Calculated properties

- La2Zr2O7 (space group Fd-3m), +2.4% biaxial strain in the (111) plane: r²SCAN atomic volume 14.8 Å3/atom [experiment: unstrained La2Zr2O7 (Fd-3m): volume = 14.26 Å³/atom (diffraction)]
- NbRh₃ (space group P6₃/mmc, #194): HSE atomic volume 14.2 Å3/atom [experiment: NbRh3 (Pm-3m): volume = 14.34 Å³/atom (diffraction)]
- KAu2P (space group I-42d), +0.75% biaxial strain in the (001) plane: GGA-PBEsol atomic volume 30.2 Å3/atom
- In₂N₅Sc₂Y (space group C2/c, #15): MACE-MPA-0 (machine-learned potential) atomic volume 12.8 Å3/atom
- Mn2Co2PtNi3 (space group C2/m): PET-OMat-S (machine-learned potential) (remark: not the ground state) atomic volume 12.1 Å3/atom
- Mo₄S₆SeTe (space group P1, #1): GFN1-xTB (tight binding) (remark: doubtful: it relaxed to a cell whose proportions differ from the given one's by over 8%) atomic volume 18.3 Å3/atom
- Lu₂NaNbO₆ (space group R3, #146), R3 order with 12% unlike pairs: GGA-PBEsol atomic volume 13.5 Å3/atom
- Cd5Sn2S7 (space group C2/m), at 2 GPa: r²SCAN atomic volume 21.0 Å3/atom
- AlZn₇ (space group Fm3̄m, #225): r²SCAN atomic volume 14.6 Å3/atom
- Cs2PdF3Br (space group Amm2), -1.5% biaxial strain in the (001) plane: r²SCAN atomic volume 25.8 Å3/atom
- ordered As₂Te₁.₅S₁.₅ (space group Cm, #8): HSE06+D3 atomic volume 25.4 Å3/atom
- C₄Se₆ (space group P2₁/c, #14), at 4 GPa: r2SCAN+D3(BJ) atomic volume 18.7 Å3/atom
- CsLaCdTe3 (space group Cmcm): HSE atomic volume 41.3 Å3/atom [experiment: volume = 39.28 Å³/atom (293 K, diffraction)]
- InLaS₂ (space group R3̄m, #166), at 0.5 GPa: PET-OMAD-S (machine-learned potential) atomic volume 26.9 Å3/atom
- Al₄CoCu₂ (space group C2/m, #12), +2% biaxial strain in the (001) plane: HISS atomic volume 13.4 Å3/atom
- MoPt (space group Pmma), +1.5% biaxial strain in the (001) plane: GGA-PBEsol atomic volume 15.2 Å3/atom
- GeO₁₂Si₃Zn₄ (space group P1̄, #2), at 10 GPa: HSE atomic volume 8.2 Å3/atom
- NiO₃Zr (space group R3̄, #148): GGA-PBEsol atomic volume 11.1 Å3/atom
- Cu2HgZrS2Te2 (space group C2), -0.75% uniaxial strain along [001]: r²SCAN atomic volume 25.4 Å3/atom
- Cu2GeTe3 (space group Immm): SOGGA atomic volume 20.9 Å3/atom
- Al₅Ni₄Ru (space group P3m1, #156), at 2 GPa: HSE atomic volume 12.8 Å3/atom
- CoNi4Cu4In3 (space group P3m1), at 3 GPa: HISS (remark: doubtful) atomic volume 13.2 Å3/atom
- Co₂W (space group C2/m, #12), at 3 GPa: r²SCAN atomic volume 11.8 Å3/atom
- AgPt7 (space group R-3m): EAM (force field) atomic volume 15.2 Å3/atom
- O₆SrTi₂Yb (space group I4̄2m, #121), at 4 GPa: GGA-PBEsol atomic volume 11.0 Å3/atom
- Hf2ZrNbS8 (space group P3m1), at 8 GPa: r2SCAN+D3(BJ) atomic volume 18.8 Å3/atom
- Cl₄PbRb₂ (space group C2/m, #12): r²SCAN atomic volume 32.4 Å3/atom
- LaNiRhSn₂ (space group P4/nmm, #129), -4.5% biaxial strain in the (001) plane: PET-OMat-S (machine-learned potential) atomic volume 20.5 Å3/atom
- Be₂Hg₂S₃Te (space group P4mm, #99): PET-OMat-S (machine-learned potential) atomic volume 20.9 Å3/atom
- Sn2Pb2GeSTe4 (space group Imm2): GGA-PBEsol atomic volume 30.0 Å3/atom
- Co₃Si (space group P6₃/mmc, #194), -3% uniaxial strain along [1-100]: GGA-PBEsol atomic volume 10.0 Å3/atom
- F₆NO₂P (space group C2/m, #12), -1% biaxial strain in the (001) plane: rev-vdW-DF2 atomic volume 11.6 Å3/atom